Computed values

monoclinic AuHgRbSnTe4 (C2), temperature: 300; Boltzmann equation in PET-MAD, on a structure that the potential relaxed and DFT didn't; off-diagonal share of the lattice thermal conductivity at 300 K in an MLIP-based BTE calculation 22.18 %; 4ph share of the total scattering rate of heat-carrying phonons at 300 K (phonon BTE with an ML potential) 17.9 %; MFP below which phonons contribute 50% of κ_lat at 300 K (ML potential, BTE) 11.5 nm; lattice thermal conductivity κ_a at 300 K (Boltzmann transport, ML potential) 0.58 W/m·K; MLIP-based phonon thermal conductivity in the b direction at 300 K from Boltzmann transport theory 0.27 W/m·K; c-axis κ_lat at 300 K from Boltzmann transport with a machine-learned force field 0.25 W/m·K
monoclinic As6KNaSi3Sn (C2/c), temperature: 300; Boltzmann equation in PET-MAD, on a structure that the potential relaxed and DFT didn't; off-diagonal share of the lattice thermal conductivity at 300 K in an MLIP-based BTE calculation 29.17 %; 4ph share of the total scattering rate of heat-carrying phonons at 300 K (phonon BTE with an ML potential) 13.9 %; MFP below which phonons contribute 50% of κ_lat at 300 K (ML potential, BTE) 8.4 nm; lattice thermal conductivity κ_a at 300 K (Boltzmann transport, ML potential) 0.99 W/m·K; MLIP-based phonon thermal conductivity in the b direction at 300 K from Boltzmann transport theory 0.94 W/m·K; c-axis κ_lat at 300 K from Boltzmann transport with a machine-learned force field 0.39 W/m·K
LiTlCuInTe4 (I-4), temperature: 300; Boltzmann equation in PET-MAD, on a structure that the potential relaxed and DFT didn't; off-diagonal share of the lattice thermal conductivity at 300 K in an MLIP-based BTE calculation 1.13 %; 4ph share of the total scattering rate of heat-carrying phonons at 300 K (phonon BTE with an ML potential) 19.2 %; MFP below which phonons contribute 50% of κ_lat at 300 K (ML potential, BTE) 123.6 nm; lattice thermal conductivity κ_a at 300 K (Boltzmann transport, ML potential) 4.02 W/m·K; MLIP-based phonon thermal conductivity in the b direction at 300 K from Boltzmann transport theory 4.02 W/m·K; c-axis κ_lat at 300 K from Boltzmann transport with a machine-learned force field 3.75 W/m·K
trigonal AgBaCuS4Sn (P31), temperature: 300; Boltzmann equation in PET-MAD, on a structure that the potential relaxed and DFT didn't; off-diagonal share of the lattice thermal conductivity at 300 K in an MLIP-based BTE calculation 22.00 %; 4ph share of the total scattering rate of heat-carrying phonons at 300 K (phonon BTE with an ML potential) 14.1 %; MFP below which phonons contribute 50% of κ_lat at 300 K (ML potential, BTE) 35.1 nm; lattice thermal conductivity κ_a at 300 K (Boltzmann transport, ML potential) 0.77 W/m·K; MLIP-based phonon thermal conductivity in the b direction at 300 K from Boltzmann transport theory 0.77 W/m·K; c-axis κ_lat at 300 K from Boltzmann transport with a machine-learned force field 0.81 W/m·K
trigonal Mg2O3V (P-3m1), temperature: 300; Boltzmann equation in PET-OMat, on a structure that the potential relaxed and DFT didn't; off-diagonal share of the lattice thermal conductivity at 300 K in an MLIP-based BTE calculation 1.61 %; 4ph share of the total scattering rate of heat-carrying phonons at 300 K (phonon BTE with an ML potential) 11.1 %; MFP below which phonons contribute 50% of κ_lat at 300 K (ML potential, BTE) 18.0 nm; lattice thermal conductivity κ_a at 300 K (Boltzmann transport, ML potential) 22.22 W/m·K; MLIP-based phonon thermal conductivity in the b direction at 300 K from Boltzmann transport theory 22.22 W/m·K; c-axis κ_lat at 300 K from Boltzmann transport with a machine-learned force field 17.78 W/m·K
PbMoO4 (I41/a), temperature: 300; Boltzmann equation in PET-MAD, on a structure that the potential relaxed and DFT didn't; off-diagonal share of the lattice thermal conductivity at 300 K in an MLIP-based BTE calculation 25.02 %; 4ph share of the total scattering rate of heat-carrying phonons at 300 K (phonon BTE with an ML potential) 16.4 %; MFP below which phonons contribute 50% of κ_lat at 300 K (ML potential, BTE) 3.5 nm; lattice thermal conductivity κ_a at 300 K (Boltzmann transport, ML potential) 1.43 W/m·K; MLIP-based phonon thermal conductivity in the b direction at 300 K from Boltzmann transport theory 1.43 W/m·K; c-axis κ_lat at 300 K from Boltzmann transport with a machine-learned force field 1.17 W/m·K [expt.: thermal conductivity 1.5 W/(m K) (295 K, quoted from Pinnow et al.), thermal conductivity 1.5 W/(m K) (along c)]
monoclinic Cu2Mo9Te11Tl2 (C2/c), temperature: 300; Boltzmann equation in PET-MAD, on a structure that the potential relaxed and DFT didn't; off-diagonal share of the lattice thermal conductivity at 300 K in an MLIP-based BTE calculation 19.82 %; 4ph share of the total scattering rate of heat-carrying phonons at 300 K (phonon BTE with an ML potential) 9.2 %; MFP below which phonons contribute 50% of κ_lat at 300 K (ML potential, BTE) 47.1 nm; lattice thermal conductivity κ_a at 300 K (Boltzmann transport, ML potential) 0.68 W/m·K; MLIP-based phonon thermal conductivity in the b direction at 300 K from Boltzmann transport theory 0.57 W/m·K; c-axis κ_lat at 300 K from Boltzmann transport with a machine-learned force field 0.77 W/m·K
tetragonal AsMgRb (P4/nmm), temperature: 300; Boltzmann equation in PET-MAD, on a structure that the potential relaxed and DFT didn't; off-diagonal share of the lattice thermal conductivity at 300 K in an MLIP-based BTE calculation 1.56 %; 4ph share of the total scattering rate of heat-carrying phonons at 300 K (phonon BTE with an ML potential) 10.5 %; MFP below which phonons contribute 50% of κ_lat at 300 K (ML potential, BTE) 26.7 nm; lattice thermal conductivity κ_a at 300 K (Boltzmann transport, ML potential) 4.37 W/m·K; MLIP-based phonon thermal conductivity in the b direction at 300 K from Boltzmann transport theory 4.37 W/m·K; c-axis κ_lat at 300 K from Boltzmann transport with a machine-learned force field 1.29 W/m·K
tetragonal AgAlBe2Te4 (I-42m), temperature: 300; Boltzmann equation in PET-MAD, on a structure that the potential relaxed and DFT didn't; off-diagonal share of the lattice thermal conductivity at 300 K in an MLIP-based BTE calculation 0.97 %; 4ph share of the total scattering rate of heat-carrying phonons at 300 K (phonon BTE with an ML potential) 13.7 %; MFP below which phonons contribute 50% of κ_lat at 300 K (ML potential, BTE) 132.9 nm; lattice thermal conductivity κ_a at 300 K (Boltzmann transport, ML potential) 6.98 W/m·K; MLIP-based phonon thermal conductivity in the b direction at 300 K from Boltzmann transport theory 6.98 W/m·K; c-axis κ_lat at 300 K from Boltzmann transport with a machine-learned force field 5.99 W/m·K
trigonal AlAsMnO6 (P312), temperature: 300; Boltzmann equation in PET-OMat, on a structure that the potential relaxed and DFT didn't; off-diagonal share of the lattice thermal conductivity at 300 K in an MLIP-based BTE calculation 1.94 %; 4ph share of the total scattering rate of heat-carrying phonons at 300 K (phonon BTE with an ML potential) 3.1 %; MFP below which phonons contribute 50% of κ_lat at 300 K (ML potential, BTE) 45.7 nm; lattice thermal conductivity κ_a at 300 K (Boltzmann transport, ML potential) 18.24 W/m·K; MLIP-based phonon thermal conductivity in the b direction at 300 K from Boltzmann transport theory 18.24 W/m·K; c-axis κ_lat at 300 K from Boltzmann transport with a machine-learned force field 13.34 W/m·K
rhombohedral KNbO2 (R3m), temperature: 300; Boltzmann equation in PET-MAD, on a structure that the potential relaxed and DFT didn't; off-diagonal share of the lattice thermal conductivity at 300 K in an MLIP-based BTE calculation 0.00 %; 4ph share of the total scattering rate of heat-carrying phonons at 300 K (phonon BTE with an ML potential) 14.0 %; MFP below which phonons contribute 50% of κ_lat at 300 K (ML potential, BTE) 35.3 nm; lattice thermal conductivity κ_a at 300 K (Boltzmann transport, ML potential) 36.91 W/m·K; MLIP-based phonon thermal conductivity in the b direction at 300 K from Boltzmann transport theory 36.91 W/m·K; c-axis κ_lat at 300 K from Boltzmann transport with a machine-learned force field 9.40 W/m·K
tetragonal Ba7Hf4Hg2O21Zn4 (I-4m2), temperature: 300; Boltzmann equation in PET-MAD, on a structure that the potential relaxed and DFT didn't; off-diagonal share of the lattice thermal conductivity at 300 K in an MLIP-based BTE calculation 30.15 %; 4ph share of the total scattering rate of heat-carrying phonons at 300 K (phonon BTE with an ML potential) 8.6 %; MFP below which phonons contribute 50% of κ_lat at 300 K (ML potential, BTE) 29.8 nm; lattice thermal conductivity κ_a at 300 K (Boltzmann transport, ML potential) 1.28 W/m·K; MLIP-based phonon thermal conductivity in the b direction at 300 K from Boltzmann transport theory 1.28 W/m·K; c-axis κ_lat at 300 K from Boltzmann transport with a machine-learned force field 1.19 W/m·K
tetragonal Cu2Lu5Ni4Pb2Pt4Sb8Y5 (I-4), temperature: 300; Boltzmann equation in PET-MAD, on a structure that the potential relaxed and DFT didn't; off-diagonal share of the lattice thermal conductivity at 300 K in an MLIP-based BTE calculation 16.00 %; 4ph share of the total scattering rate of heat-carrying phonons at 300 K (phonon BTE with an ML potential) 3.0 %; MFP below which phonons contribute 50% of κ_lat at 300 K (ML potential, BTE) 67.9 nm; lattice thermal conductivity κ_a at 300 K (Boltzmann transport, ML potential) 1.71 W/m·K; MLIP-based phonon thermal conductivity in the b direction at 300 K from Boltzmann transport theory 1.71 W/m·K; c-axis κ_lat at 300 K from Boltzmann transport with a machine-learned force field 1.88 W/m·K
monoclinic Al2O8Si2Sn (C2/c), temperature: 300; Boltzmann equation in PET-MAD, on a structure that the potential relaxed and DFT didn't; off-diagonal share of the lattice thermal conductivity at 300 K in an MLIP-based BTE calculation 27.26 %; 4ph share of the total scattering rate of heat-carrying phonons at 300 K (phonon BTE with an ML potential) 12.7 %; MFP below which phonons contribute 50% of κ_lat at 300 K (ML potential, BTE) 12.6 nm; lattice thermal conductivity κ_a at 300 K (Boltzmann transport, ML potential) 2.19 W/m·K; MLIP-based phonon thermal conductivity in the b direction at 300 K from Boltzmann transport theory 2.04 W/m·K; c-axis κ_lat at 300 K from Boltzmann transport with a machine-learned force field 2.57 W/m·K
La4BiO4I (P4/mmm), temperature: 300; Boltzmann equation in PET-MAD, on a structure that the potential relaxed and DFT didn't; off-diagonal share of the lattice thermal conductivity at 300 K in an MLIP-based BTE calculation 2.00 %; 4ph share of the total scattering rate of heat-carrying phonons at 300 K (phonon BTE with an ML potential) 17.0 %; MFP below which phonons contribute 50% of κ_lat at 300 K (ML potential, BTE) 16.6 nm; lattice thermal conductivity κ_a at 300 K (Boltzmann transport, ML potential) 5.92 W/m·K; MLIP-based phonon thermal conductivity in the b direction at 300 K from Boltzmann transport theory 5.92 W/m·K; c-axis κ_lat at 300 K from Boltzmann transport with a machine-learned force field 0.86 W/m·K
tetragonal Be2Te3Zn (I-4m2), temperature: 300; Boltzmann equation in PET-MAD, on a structure that the potential relaxed and DFT didn't; off-diagonal share of the lattice thermal conductivity at 300 K in an MLIP-based BTE calculation 0.20 %; 4ph share of the total scattering rate of heat-carrying phonons at 300 K (phonon BTE with an ML potential) 9.5 %; MFP below which phonons contribute 50% of κ_lat at 300 K (ML potential, BTE) 209.0 nm; lattice thermal conductivity κ_a at 300 K (Boltzmann transport, ML potential) 26.21 W/m·K; MLIP-based phonon thermal conductivity in the b direction at 300 K from Boltzmann transport theory 26.21 W/m·K; c-axis κ_lat at 300 K from Boltzmann transport with a machine-learned force field 18.06 W/m·K
LaZnSbO (P4/nmm), temperature: 300; Boltzmann equation in PET-MAD, on a structure that the potential relaxed and DFT didn't; off-diagonal share of the lattice thermal conductivity at 300 K in an MLIP-based BTE calculation 4.08 %; 4ph share of the total scattering rate of heat-carrying phonons at 300 K (phonon BTE with an ML potential) 15.3 %; MFP below which phonons contribute 50% of κ_lat at 300 K (ML potential, BTE) 12.8 nm; lattice thermal conductivity κ_a at 300 K (Boltzmann transport, ML potential) 3.79 W/m·K; MLIP-based phonon thermal conductivity in the b direction at 300 K from Boltzmann transport theory 3.79 W/m·K; c-axis κ_lat at 300 K from Boltzmann transport with a machine-learned force field 1.30 W/m·K
orthorhombic CuTe3ThTl (Cmcm), temperature: 300; Boltzmann equation in PET-MAD, on a structure that the potential relaxed and DFT didn't; off-diagonal share of the lattice thermal conductivity at 300 K in an MLIP-based BTE calculation 8.25 %; 4ph share of the total scattering rate of heat-carrying phonons at 300 K (phonon BTE with an ML potential) 17.4 %; MFP below which phonons contribute 50% of κ_lat at 300 K (ML potential, BTE) 12.3 nm; lattice thermal conductivity κ_a at 300 K (Boltzmann transport, ML potential) 1.20 W/m·K; MLIP-based phonon thermal conductivity in the b direction at 300 K from Boltzmann transport theory 0.33 W/m·K; c-axis κ_lat at 300 K from Boltzmann transport with a machine-learned force field 0.93 W/m·K
hexagonal KTaTe2 (P63/mmc), temperature: 300; Boltzmann equation in PET-MAD, on a structure that the potential relaxed and DFT didn't; off-diagonal share of the lattice thermal conductivity at 300 K in an MLIP-based BTE calculation 3.38 %; 4ph share of the total scattering rate of heat-carrying phonons at 300 K (phonon BTE with an ML potential) 9.7 %; MFP below which phonons contribute 50% of κ_lat at 300 K (ML potential, BTE) 18.4 nm; lattice thermal conductivity κ_a at 300 K (Boltzmann transport, ML potential) 4.26 W/m·K; MLIP-based phonon thermal conductivity in the b direction at 300 K from Boltzmann transport theory 4.26 W/m·K; c-axis κ_lat at 300 K from Boltzmann transport with a machine-learned force field 2.10 W/m·K
triclinic AlGaOs3Si3 (P-1), temperature: 300; Boltzmann equation in PET-MAD, on a structure that the potential relaxed and DFT didn't; off-diagonal share of the lattice thermal conductivity at 300 K in an MLIP-based BTE calculation 2.69 %; 4ph share of the total scattering rate of heat-carrying phonons at 300 K (phonon BTE with an ML potential) 2.6 %; MFP below which phonons contribute 50% of κ_lat at 300 K (ML potential, BTE) 69.9 nm; lattice thermal conductivity κ_a at 300 K (Boltzmann transport, ML potential) 9.07 W/m·K; MLIP-based phonon thermal conductivity in the b direction at 300 K from Boltzmann transport theory 8.50 W/m·K; c-axis κ_lat at 300 K from Boltzmann transport with a machine-learned force field 8.88 W/m·K
cubic HfPtSi (F-43m), temperature: 300; Boltzmann equation in PET-MAD, on a structure that the potential relaxed and DFT didn't; off-diagonal share of the lattice thermal conductivity at 300 K in an MLIP-based BTE calculation 0.24 %; 4ph share of the total scattering rate of heat-carrying phonons at 300 K (phonon BTE with an ML potential) 6.4 %; MFP below which phonons contribute 50% of κ_lat at 300 K (ML potential, BTE) 153.8 nm; lattice thermal conductivity κ_a at 300 K (Boltzmann transport, ML potential) 29.14 W/m·K; MLIP-based phonon thermal conductivity in the b direction at 300 K from Boltzmann transport theory 29.14 W/m·K; c-axis κ_lat at 300 K from Boltzmann transport with a machine-learned force field 29.14 W/m·K
trigonal BiLaO6Pt (P312), temperature: 300; Boltzmann equation in PET-MAD, on a structure that the potential relaxed and DFT didn't; off-diagonal share of the lattice thermal conductivity at 300 K in an MLIP-based BTE calculation 2.08 %; 4ph share of the total scattering rate of heat-carrying phonons at 300 K (phonon BTE with an ML potential) 4.1 %; MFP below which phonons contribute 50% of κ_lat at 300 K (ML potential, BTE) 26.3 nm; lattice thermal conductivity κ_a at 300 K (Boltzmann transport, ML potential) 6.11 W/m·K; MLIP-based phonon thermal conductivity in the b direction at 300 K from Boltzmann transport theory 6.11 W/m·K; c-axis κ_lat at 300 K from Boltzmann transport with a machine-learned force field 4.56 W/m·K
CdTe2 (Pa-3), temperature: 300; Boltzmann equation in PET-MAD, on a structure that the potential relaxed and DFT didn't; off-diagonal share of the lattice thermal conductivity at 300 K in an MLIP-based BTE calculation 24.10 %; 4ph share of the total scattering rate of heat-carrying phonons at 300 K (phonon BTE with an ML potential) 10.5 %; MFP below which phonons contribute 50% of κ_lat at 300 K (ML potential, BTE) 11.3 nm; lattice thermal conductivity κ_a at 300 K (Boltzmann transport, ML potential) 0.69 W/m·K; MLIP-based phonon thermal conductivity in the b direction at 300 K from Boltzmann transport theory 0.69 W/m·K; c-axis κ_lat at 300 K from Boltzmann transport with a machine-learned force field 0.69 W/m·K
tetragonal Mg2SeTe (P-4m2), temperature: 300; Boltzmann equation in PET-MAD, on a structure that the potential relaxed and DFT didn't; off-diagonal share of the lattice thermal conductivity at 300 K in an MLIP-based BTE calculation 0.30 %; 4ph share of the total scattering rate of heat-carrying phonons at 300 K (phonon BTE with an ML potential) 15.8 %; MFP below which phonons contribute 50% of κ_lat at 300 K (ML potential, BTE) 100.0 nm; lattice thermal conductivity κ_a at 300 K (Boltzmann transport, ML potential) 15.37 W/m·K; MLIP-based phonon thermal conductivity in the b direction at 300 K from Boltzmann transport theory 15.37 W/m·K; c-axis κ_lat at 300 K from Boltzmann transport with a machine-learned force field 13.23 W/m·K